vanadium (space group #229), under biaxial strain of -2% in the (111) plane
functional: DFT (LDA)
cell volume per atom: 12 Å^3/atom
lab value: unstrained V (Im-3m): volume = 13.85 Å³/atom (diffraction)

RuCo4Ni5 (space group #156)
functional: DFT (PBEsol)
cell volume per atom: 11 Å^3/atom